Computed values

1. Cd2Si2P3As [C2], substitutional Sn impurity at the Si site (SnSi), with 8.33% tin: HSE06 hybrid DFT calculated largest eigenvalue gap in the neighborhood of the Fermi level 1.931 eV, calculated energy gap between occupied and unoccupied states 1.931 eV
2. ordered Mg0.5Zn0.5O [P6_3mc]: DFT-LDA calculated largest eigenvalue gap in the neighborhood of the Fermi level 1.684 eV, calculated energy gap between occupied and unoccupied states 1.684 eV; vs experimental value: Mg0.5Zn0.5O (alloy): band gap = 4.5 eV (film)
3. La2NiPtO6 [C2/m], neutral H in an interstitial position (H_{i}), 30 atoms per supercell: HSEsol (remark: not the ground state) calculated largest eigenvalue gap in the neighborhood of the Fermi level 1.960 eV, calculated energy gap between occupied and unoccupied states 1.960 eV, net spin magnetic moment per cell 5 Bohr magnetons, highest spin moment of any atom 1.700 Bohr magnetons
4. NaY2AgSe4 [P2/m], neutral Ag monovacancy (VAg), 32 atoms per supercell: DFT-LDA calculated largest eigenvalue gap in the neighborhood of the Fermi level 1.583 eV, calculated energy gap between occupied and unoccupied states 0.000 eV
5. InAl3PAs3 [Pmm2], substitutional Mg impurity at the In site (MgIn), 1/4 substitution: HSE06 hybrid DFT (remark: doubtful: the moment doesn't fit the electron count, so bands are partly filled on this k-mesh) calculated largest eigenvalue gap in the neighborhood of the Fermi level 1.520 eV, calculated energy gap between occupied and unoccupied states 0.000 eV, net spin magnetic moment per cell 0.750 Bohr magnetons, highest spin moment of any atom 0.133 Bohr magnetons
6. Ag2CdGeS4 [Pna2_1], substitutional Zn impurity at the Cd site (ZnCd), 1/4 substitution: r2SCAN meta-GGA calculated largest eigenvalue gap in the neighborhood of the Fermi level 1.361 eV, calculated energy gap between occupied and unoccupied states 1.361 eV; vs experimental value: undoped Ag2CdGeS4 (orthorhombic, Pna2_1, Pna21): band gap = 2.32 eV
7. MgP2 [Pna2_1]: r2SCAN meta-GGA calculated largest eigenvalue gap in the neighborhood of the Fermi level 1.546 eV, calculated energy gap between occupied and unoccupied states 1.546 eV
8. post-perovskite MgGeO3, substitutional Fe impurity at the Ge site (FeGe), 1/6 substitution: GW (G₀W₀@r2SCAN) (remark: doubtful: the run may have ended in a false, metastable or unconverged electronic or spin state) calculated largest eigenvalue gap in the neighborhood of the Fermi level 2.164 eV, calculated energy gap between occupied and unoccupied states 2.164 eV; vs experimental value: undoped MgGeO3 (Pbca): optical gap = 5.68 eV (polycrystal, 295 K, diffuse reflectance)